Within PBE, GeHfO4 [P21/m] (remark: doubtful) is found to have a harmonic average of the effective mass of holes over crystal directions of 3.852 m₀. In the lab, unstrained TiO2 (rutile, P42/mnm) shows a highest zone-centre phonon of 24.78 THz, or 826.6 cm⁻¹ (B2g mode, Raman scattering). Within BLYP, TiO2 [P42/nmc, tetragonal] (lattice parameters set to HfO2 values) (remark: without LO-TO splitting) is found to have a highest phonon wavenumber at q = 0 (without LO–TO splitting) of 543 1/cm. TiSi [Cmmm] (-3.6% uniaxial strain along [001]) was studied in PBEsol, where its atomic volume equals 14.0 A^3/atom. Experiment gives unstrained NiWO4 (P2/c) a volume of 10.65 Å³/atom (diffraction). wolframite NiWO4 (ε_biax = -0.75% in the (001) plane) was studied in PET-OMat-S (machine-learned potential), where its atomic volume equals 11.1 A^3/atom. K4CoGe2O7 [P-1, triclinic] was studied in PBE+U, where its maximum local spin moment equals 2.670 μ_B. An atomically thin sheet of SnS2 (biaxial in-plane strain ε = +2%) was studied in TPSS, where its electron band mass equals 0.40 m₀. NaYCr2O6 [Pmn21, orthorhombic] was studied in PBE+U, where its maximum local spin moment equals 2.170 μ_B. Within r2SCAN, MgSnZn2O4 [C2/m, monoclinic] is found to have a unit-cell edge length a of 10.14 Å, a b lattice parameter of 3.039 Å, a length of lattice vector c of 6.165 Å, a mass per unit volume of 5.953 g/cm^3, an avg. NN distance r_NN of 2.118 Å and a β (conventional cell) of 97.08 degrees. Within r2SCAN, KIO3 [P1, triclinic] (remark: doubtful) is found to have an avg. NN distance r_NN of 2.012 Å. Cs2AgCrCl6 [P-3m1, trigonal] (uniaxially strained by +2% along [11-20]) was studied in HSE06, where its magnetization M equals 0.30 Bohr magnetons per atom. WTeMo2O12 [I4mm, tetragonal] (ε_biax = +3% in the (001) plane) was studied in PBE (remark: doubtful), where its harmonic average of the effective mass of holes over crystal directions equals 1.685 m₀. Li3In [I4/mmm, tetragonal] was studied in PBEsol, where its unit-cell edge length a equals 4.106 Å, its length of lattice vector c equals 8.495 Å, its mass per unit volume equals 3.146 g/cm^3 and its avg. NN distance r_NN equals 2.903 Å. Experimentally, GeTe (Fm-3m) has a volume of 27.16 Å³/atom (diffraction). alpha-GeTe was studied in r2SCAN, where its atomic volume equals 27.7 A^3/atom. Within PBEsol, Ca2PbSn5 [Pmmm, orthorhombic] is found to have a bulk modulus K of 49 GPa. Within PBEsol, SrAlSn [P63/mmc] (remark: without LO-TO splitting) is found to have a highest phonon wavenumber at q = 0 (without LO–TO splitting) of 289 1/cm. anti-CdI2-type Ti2O (pressure: 6 GPa) was studied in PBEsol, where its change in cell volume equals -2.842 %.